Experimentally, AgInSe2 (I-42d) has a volume of 27.00 Å³/atom (diffraction). silver indium selenide (P4/nmm) was studied in DFT (PBEsol), where its V/N equals 21.9 Å³ per atom.
Cd<sub>2</sub>ZnSeTe<sub>2</sub> (P3m1) was studied in DFT (PBE), where its V/N equals 32.2 Å³ per atom.
Within SevenNet-l3i5 (machine-learned potential), ordered Sr<sub>0.5</sub>Ca<sub>0.5</sub>NbO<sub>3</sub> (P4/mmm) is found to have a V/N of 13.5 Å³ per atom.
Within SevenNet-l3i5 (machine-learned potential), lutetium niobate (P2<sub>1</sub>) is found to have a V/N of 12.0 Å³ per atom.
In experiments on MoSi2 (I4/mmm), the volume is 13.42 Å³/atom (diffraction). tetragonal molybdenum disilicide was studied in CHGNet 0.3.0 (machine-learned potential), where its V/N equals 13.6 Å³ per atom.
When unstrained Sn4As3 (R-3m) is measured, the volume is 24.76 Å³/atom (diffraction). Within PET-MAD-S 1.6 (machine-learned potential), Sn4As3 (R-3m) (+1.2% uniaxial strain along [1-100]) is found to have a V/N of 25.7 Å³ per atom.
CdAlGaS<sub>4</sub> (I-4) was studied in DFT (PBEsol), where its V/N equals 22.2 Å³ per atom.
Within DFT (PBE), ordered In<sub>0.25</sub>Ga<sub>0.75</sub>P<sub>0.75</sub>As<sub>0.25</sub> (P3m1) is found to have a V/N of 22.9 Å³ per atom.
Within DFT (PBE), Ta3Fe2NiC (Fd-3m) is found to have a V/N of 13.0 Å³ per atom.
RbYSn2O6 (I-42m) was studied in DFT (PBEsol), where its V/N equals 13.0 Å³ per atom.
Within PET-OMat-S (machine-learned potential), L10 PdNi (P4/mmm) is found to have a V/N of 13.2 Å³ per atom.
tin carbide (P6<sub>3</sub>mc) was studied in DFT (PBEsol), where its V/N equals 15.9 Å³ per atom.
Within Tersoff (force field), ordered Si<sub>0.5</sub>Ge<sub>0.5</sub> (Cm) is found to have a V/N of 21.3 Å³ per atom.
When unstrained CuGaO2 (R-3m) is measured, the volume is 11.32 Å³/atom (diffraction). 2H-copper gallium oxide (-0.8% isotropic strain within the (0001) plane) was studied in AM05, where its V/N equals 10.9 Å³ per atom.
Within DFT-LDA, TaPtS<sub>4</sub> (P2/m) (under 1 GPa) is found to have a V/N of 18.0 Å³ per atom.
Experimentally, CuInW2O8 (C2/c) has a volume of 11.68 Å³/atom (diffraction). Within DFT-LDA, CuInW<sub>2</sub>O<sub>8</sub> (P2) is found to have a V/N of 11.2 Å³ per atom.
rhenium (P6<sub>3</sub>/mmc) was studied in EAM (force field), where its V/N equals 14.8 Å³ per atom.
Within DFT (PBEsol), ordered GaAs<sub>0.25</sub>Sb<sub>0.75</sub> (R3m) (+3% isotropic strain within the (0001) plane) is found to have a V/N of 28.3 Å³ per atom.
Within r2SCAN meta-GGA, ordered CdS<sub>0.8</sub>Se<sub>0.2</sub> (Cm) is found to have a V/N of 26.1 Å³ per atom.
BaCdF4 (R-3m) was studied in revPBE+D3(BJ), where its V/N equals 17.2 Å³ per atom.
Within r2SCAN+D3(BJ), ordered Cd<sub>0.5</sub>Zn<sub>0.5</sub>Te (P3m1) is found to have a V/N of 31.0 Å³ per atom.
SrCa<sub>6</sub>Ge (P4/mmm) was studied in DFT (PBEsol), where its V/N equals 35.1 Å³ per atom.
HfZrCSe (R3m) (-2.4% isotropic strain within the (0001) plane) was studied in DFT (PBEsol), where its V/N equals 15.4 Å³ per atom.
In the lab, unstrained LiF (Fm-3m) shows a volume of 8.17 Å³/atom (diffraction). wurtzite LiF (P63mc) (-2% biaxial strain in the (0001) plane) was studied in PET-OMAD-S (machine-learned potential), where its V/N equals 9.8 Å³ per atom.